[GGA-PBEsol] CuAu-ordered InGaP2 [P-4m2], +1% biaxial strain in the (001) plane: harmonic mean of the directional hole effective masses = 0.154 m_0, modulus of rigidity (Hill average) = 39.69 GPa, VRH Young's modulus = 100.4 GPa, elastic stiffness c11 = 129.3 GPa, elastic stiffness c12 = 29.52 GPa
[PBEsol+D3(BJ)] hexagonal close-packed zinc, +2.4% biaxial strain in the (0001) plane: Drude plasma energy ħω_p averaged over directions = 9.061 eV, free-carrier plasma energy in the ab plane = 7.940 eV, unscreened plasma frequency along c = 10.96 eV, mean ρ0 × λ over crystal directions = 8.475 10⁻¹⁶ Ω m², ρ0λ within the basal plane = 10.24 10⁻¹⁶ Ω m², ρ0 × λ (∥ c) = 6.304 10⁻¹⁶ Ω m²; vs measured: unstrained Zn (P63/mmc): plasma energy = 10 eV, plasma energy = 10.01 eV
[GGA-PBEsol] CrB-type CaSi [Cmcm]: room-temperature resistivity = 32.4 uOhm cm; vs measured: resistivity = 61.8 μΩ cm (CrB type, 300 K, four-point van der Pauw)
[DFT-LDA] rock-salt cadmium telluride [Fm-3m]: volume = 25.9 A^3/atom; vs measured: CdTe (F-43m): volume = 34.01 Å³/atom (diffraction)